Simulation summary

Sn2As2Te5 (P-3m1)
functional: hybrid DFT (HSE06)
remark: without spin-orbit coupling
calculated electronic band gap: 0.2 eV

tetragonal TaZn₂Al intermetallic (P4/mmm), (111) slab
functional: DFT (r2SCAN)
vacuum work function: 4.7 eV

tetragonal magnesium zirconium nitride (MgZr₄N₅) (I4/m)
functional: DFT (r2SCAN)
calculated electronic band gap: 0.0 eV

tetragonal Hf₄NiGa intermetallic (P4/mcc), (211) slab
functional: the study of adsorption in HSE06 (starting from r²SCAN's structures)
ΔE_ads(CO) at the HSE06 level: -3.745 eV

MgHg2Se3 (Imm2), (132) surface
functional: r²SCAN+rVV10
specific surface energy: 0.4 J m-2

monoclinic KHg(OCN)₃ (P2₁/c)
functional: r²SCAN+rVV10
formation energy: -0.6 eV atom⁻¹

zircon-type LaVO₄, rhodium at the vanadium position (Rh_{V})
functional: the study of a defect (r²SCAN, along one configuration coordinate)
full width at half-maximum (FWHM) of the defect-related PL band at 300 K: 0.62 eV
HR factor of the defect: 9.9

orthorhombic TiGeO₄ (Cmmm)
functional: DFT (r2SCAN)
electron polaron level depth (E_CBM − ε_pol): 0.61 eV
stabilization energy due to electron self-trapping: 0.02 eV
depth of the small electron polaron state localised on titanium: 0.61 eV

orthorhombic Mn2B (Fddd)
functional: DFT (r2SCAN)
formation energy: -0.3 eV atom⁻¹
experimental value: Mn2B (tetragonal, I4/mcm): formation enthalpy = -91.6 kJ/mol (298 K)

orthorhombic Pr₆SiN₄ (Cmcm)
functional: DFT (r2SCAN)
elongation of the equilibrium crystal habit: 1.14
Wulff shape flatness: 1.06
surface area fraction of the dominant form on the equilibrium crystal shape: 45 %
Wulff-averaged surface energy: 0.94 J m-2
energy of formation of a 5 nm nanocrystal: -1.084 eV atom⁻¹
sphericity of the Wulff shape: 0.90

rhombohedral MoCr₇ intermetallic (R3̄m), (101̄1) slab
functional: DFT (r2SCAN)
vacuum work function: 3.7 eV

cubic lutetium mercury nitride (Lu₃HgN) (Pm3̄m)
functional: DFT (r2SCAN)
net spin moment: 0.0 μB per atom

CuVP2Se6 (P1)
functional: r²SCAN+rVV10
energy per unit area required to peel a layer from the bulk: 17.0 meV Å⁻²

orthorhombic titanium tungsten oxide (Ti₃W₂O₁₂) (Pbcn), interstitial lithium atom (Liᵢ)
functional: r²SCAN, against HSE06's band edges
depth of the donor charge transition level from the CBM: 0.25 eV
depth of the defect's deepest level from the nearer band edge: 0.25 eV

Ba3SrO4 (Pm-3m)
functional: r²SCAN0
net spin moment: 0.0 μB per atom

scheelite SrWO4 (I41/a), La on Sr's site
functional: the study of a defect in HSE06 (with r²SCAN+rVV10's lattice and size correction)
deepest defect level from the nearest band edge (HSE06): 0.95 eV
impurity donor depth below the bottom of the conduction band with the HSE06 hybrid functional: 0.95 eV

Sr5Sb2O2 (Ima2), C on Sb's site
functional: r²SCAN+rVV10, against HSE06's band edges
depth of the donor charge transition level from the CBM: 1.60 eV
acceptor level position above Ev: 1.02 eV
depth of the defect's deepest level from the nearer band edge: 0.97 eV

Pd5Se4 (I4/m)
functional: DFT (r2SCAN)
volume: 19 Å^3/atom

hexagonal zinc molybdenum nitride (ZnMoN₂) (P6₃mc)
functional: r²SCAN+rVV10
elastic shear modulus: 125 GPa
elastic modulus: 323 GPa

cubic GeTe
functional: hybrid DFT (HSE06)
calculated Eg^dir: 0.42 eV
calculated Eg (with SOC): 0.28 eV
experimental value: GeTe (amorphous): optical gap = 0.52 eV (298 K, photon energy where absorption coefficient is 100 cm-1)

2H-SnS₂ (P3̄m1)
functional: hybrid DFT (HSE06)
calculated electronic band gap: 2.1 eV
experimental value: band gap = 2.34 eV (indirect absorption edge at 5-300 K)

Li2BaGeS4 (I-42m)
functional: DFT (r2SCAN)
volume: 23 Å^3/atom

beta-FeMoO₄
functional: r²SCAN+U+rVV10
ρ: 4.39 g/cc
energy relative to competing phases: 40 meV atom⁻¹
experimental value: density = 4.368 g/cm³ (β (MnMoO4 type, monoclinic), X-ray density)

NaBeAs (P4/nmm)
functional: DFT (r2SCAN)
calculated electronic band gap: 1.8 eV